First-principles data

As2 Ba1 Ir2 [I4/mmm, no. 139] was studied in rev-vdW-DF2, where its density of states within about 0.2 eV of the Fermi level equals 0.555 states/eV per atom.

Within rMS-RPBEl, Au1 Sr2 [I4/mmm, no. 139] (remark: doubtful) is found to have a density of states within about 0.2 eV of the Fermi level of 0.834 states/eV per atom.

Within PBEsol, ordered Sn0.25Ge0.75 [P-4m2, no. 115] (+0.5% equibiaxial strain in (001)) is found to have a density of states within about 0.2 eV of the Fermi level of 0.063 states/eV per atom, an energy relative to the unstrained cell of 0.348 meV/atom and a mean in-plane stress, positive in tension of 0.483 GPa.

vanadium aluminium carbide (V2AlC) [R-3m, no. 166] was studied in PBEsol, where its density of states within about 0.2 eV of the Fermi level equals 0.812 states/eV per atom, its mean Fermi velocity equals 2.502 10⁵ m/s, its shear modulus (Hill average) equals 75.51 GPa, its Young's modulus (Hill average) equals 197.9 GPa, its Drude plasma energy (mean over directions) equals 3.778 eV and its Drude plasma energy (in the basal plane) equals 3.771 eV. Experiment gives V2AlC (P63/mmc) a shear modulus of 116 GPa and a Young's modulus of 277 GPa (polycrystal, ultrasonic speeds of sound).

Hf2WNi [P4/mmm] (on the lattice of Ti2WNi) was studied in r2SCAN, where its density of states within about 0.2 eV of the Fermi level equals 0.721 states/eV per atom and its mean Fermi velocity equals 4.300 10⁵ m/s.

N5 W3 Zr2 [P-6m2, no. 187] (at the lattice parameters of Ti2W3N5) was studied in optB88-vdW, where its density of states within about 0.2 eV of the Fermi level equals 0.282 states/eV per atom.

Hf2 In1 Mo1 [P4/mmm, no. 123] was studied in WC, where its density of states within about 0.2 eV of the Fermi level equals 0.563 states/eV per atom, its mean Fermi velocity equals 4.284 10⁵ m/s, its shear modulus (Hill average) equals 56.54 GPa, its Young's modulus (Hill average) equals 148.7 GPa, its elastic constant C11 equals 224.2 GPa and its elastic constant C12 equals 101.8 GPa.

Fe3 Ni2 Pt1 [P3m1, no. 156] was studied in r2SCAN, where its density of states within about 0.2 eV of the Fermi level equals 0.877 states/eV per atom, its spin polarisation near the Fermi level equals -67.14 % and its largest spin moment on one atom equals 3.071 μB.